Simulation summary

a hybrid's calculation of manganese's light (HSE06 ΔSCF on r2SCAN+U's structure, scaled to measurement) gives MgCN2 (R-3m) an emission energy E_em of Mn²⁺ of 1.70 eV.
a hybrid's calculation of manganese's light (HSE06 ΔSCF on r2SCAN+U's structure, scaled to measurement) gives Sr2ZnF6 (Ccce) an emission energy E_em of Mn²⁺ of 2.24 eV.